When KCdSbBr3Cl3 (P1) is calculated with DFT (LDA) (remark: doubtful: it relaxed to a cell whose proportions differ from the given one's by over 8%), the volume is 29.1 Å3/atom.

We ran rVV10 on Mo2CrS2Se4 (P3m1) (remark: not the ground state; doubtful) and found that its volume is 20.3 Å3/atom.

We ran DFT-PBEsol on Zn3Ge3P3Sb2As (Cm) and found that its volume is 22.8 Å3/atom.

We ran PET-OMAD-S+D3(BJ) (machine-learned potential) on ordered GaTe0.25Se0.75 (Pm) and found that its volume is 24.2 Å3/atom.

When W2CoPt (Pmm2) is calculated with r2SCAN+rVV10, the volume is 14.0 Å3/atom.

We ran TM on ZnTaN2 (I41/amd) and found that its volume is 10.3 Å3/atom.

When Be3Hg2ZnS6 (P3m1) is calculated with DFT-HSE06, the volume is 18.7 Å3/atom.

When Sn3Pt2S8Se2 (P3m1) (uniaxially strained by -0.5% along [11-20]) is calculated with rVV10, the volume is 22.3 Å3/atom.

When Ba2Rh2Zn (Immm) is calculated with DFT-r2SCAN, the volume is 24.6 Å3/atom.

We ran DFT-PBEsol on LiZn2GaS4 (I-42m) (P = 10 GPa) and found that its volume is 17.1 Å3/atom.

We ran r2SCAN+SOC on ordered In0.25Al0.75P0.5Sb0.5 (Cm) (under biaxial strain of +1% in the (001) plane) and found that its volume is 26.1 Å3/atom.

When MnP-type vanadium monosulfide (under biaxial strain of +0.5% in the (001) plane) is calculated with CHGNet 0.3.0 (machine-learned potential), the volume is 13.6 Å3/atom. In experiments on unstrained VS (Pnma), the volume is 14.11 Å³/atom (diffraction).

When ScInTe2 (C2/m) is calculated with DFT-r2SCAN, the volume is 30.9 Å3/atom.

When magnesium silicide (Fm-3m) (under biaxial strain of +2% in the (001) plane) is calculated with DFT-PBEsol, the volume is 21.8 Å3/atom. Measurements on unstrained Mg2Si (Fm-3m) find a volume of 21.34 Å³/atom (diffraction).

We ran DFT-r2SCAN on FePtNi (I4mm) (+1.6% biaxial strain in the (110) plane) and found that its volume is 12.9 Å3/atom.

When Rb2LiBi (Cmcm) (under biaxial strain of +1% in the (001) plane) is calculated with DFT-r2SCAN, the volume is 42.1 Å3/atom.

We ran DFT-r2SCAN on Sn4N (Cmmm) and found that its volume is 23.1 Å3/atom.

We ran PET-OMAD-S (machine-learned potential) on Na4AuBr3 (Cmmm) and found that its volume is 26.3 Å3/atom.

We ran DFT-HSE06 on K2MgHfTe4 (I-42m) and found that its volume is 35.3 Å3/atom.

We ran r2SCAN+rVV10 on Sc2MoZn5 (I4mm) and found that its volume is 16.1 Å3/atom.

We ran WC on LuCu2 (Fd-3m) and found that its volume is 15.6 Å3/atom.

When Nb4VC2N3 (P-6m2) is calculated with HSEsol, the volume is 10.3 Å3/atom.

When wurtzite GaAs (P63mc) is calculated with DFT-HSE06, the volume is 22.9 Å3/atom. In experiments on GaAs (F-43m), the volume is 22.59 Å³/atom (diffraction).

When Ga2TaAsO8 (Cmmm) (under biaxial strain of -3.6% in the (010) plane) is calculated with PET-MAD-S 1.6+D3(BJ) (machine-learned potential), the volume is 9.6 Å3/atom.